DFT results

formula, space group, method, bulk modulus B0 [GPa], expt.
Pd₈Ag, I4/mmm, r2SCAN, 171, -
MgV₃O₆, C2/m, r2SCAN, 189, -
NaCuZrSe₃, Pnma, r2SCAN, 38, -
LaMnRuGe₂, I-4m2, r2SCAN, 109, -
KNaLaTaO₅, P4/nmm, r2SCAN, 80, -
HfTaB₃, Cmcm, r2SCAN+rVV10, 263, -
Fe5Pd, Cmmm, r2SCAN, 176, -
tellurantimony (Sb₂Te₃), -, r2SCAN, 21, "bulk modulus = 36.1 GPa (alpha, rhombohedral, powder, equation of state from earlier experiments)"
ilmenite-type MnSnO₃, -, r2SCAN+U+rVV10, 164, "MnSnO3 (perovskite, Pnma): bulk modulus = 196 GPa (powder, isothermal, high-pressure phase, extrapolated to zero pressure, K' assumed 4, diamond anvil cell XRD)"
Cd2SnGeP4, I-4, r2SCAN+rVV10, 72, -
PdIn₂, Fm-3m, r2SCAN+rVV10, 96, -
Y₄N₃, R-3m, r2SCAN, 114, -
Mg₂Au₅, C2/c, r2SCAN, 114, -
Pt₂GaSb, P-6m2, r2SCAN, 152, -
ZrPd₂P₂, P-3m1, r2SCAN, 155, -
CrTiSbO6, P42nm, r2SCAN+U, 224, -
CaTb₂Se₄, P2/m, r2SCAN+rVV10, 47, -
ZnGeAsP, I2₁2₁2₁, r2SCAN+rVV10, 80, -
SrAg₄Al₆, P-6m2, r2SCAN, 82, -
β-AgAlO₂, -, r2SCAN, 122, -
ordered Zr₀.₅Ti₂.₅N₂, C2/m, r2SCAN, 212, -
NaGe₃P₃, Pmc2₁, r2SCAN, 33, -
Na₁₅Ge₄, I-43d, r2SCAN, 18, -
Tm2TiO5, Pnma, r2SCAN, 159, -